* hcp Ni (P63/mmc): SevenNet-0 (machine-learned potential) volume 10.8 Å³ per atom [experimental value: Ni (Fm-3m): volume = 10.94 Å³/atom (diffraction)]
* Cu₂SiTe₃ (Cm, no. 8): hybrid DFT (HSE06) volume 26.3 Å³ per atom
* ZnGa2SeSTe2 (P1), -1% biaxial strain in the (100) plane: DFT (LDA) volume 24.9 Å³ per atom
* MgZrCuZn (F-43m, no. 216): DFT (r2SCAN) volume 16.7 Å³ per atom